First-principles data

PET-OMAD-S (machine-learned potential) run on rocksalt scandium arsenide in Fm3̄m, -2% (001) biaxial strain finished: V/N = 19.1 Å3/atom; vs measured: unstrained ScAs (Fm-3m): volume 20.39 Å³/atom (diffraction)
PBE run on cadmoselite (cadmium selenide) finished: V/N = 29.7 Å3/atom; vs measured: volume 28.05 Å³/atom (diffraction)
revPBE run on nickeline (nickel arsenide), +2% (0001) biaxial strain finished: V/N = 15.4 Å3/atom; vs measured: unstrained NiAs (P63/mmc): volume 14.07 Å³/atom (diffraction)
PBEsol run on trigonal AlScP₂ in P3m1 finished: V/N = 22.9 Å3/atom
PBEsol run on trigonal HfZr₂CN₂ in P3̄m1 finished: V/N = 12.0 Å3/atom
GFN1-xTB (tight binding) run on Al4As3Sb in P3m1 finished: V/N = 22.6 Å3/atom
PET-OMat-S (machine-learned potential) run on rhombohedral InGaN₂ in R3̄m finished: V/N = 11.4 Å3/atom
Stillinger-Weber (force field) run on tetragonal Cd₂SSe in P4̄m2, -1.6% (001) biaxial strain finished: V/N = 25.7 Å3/atom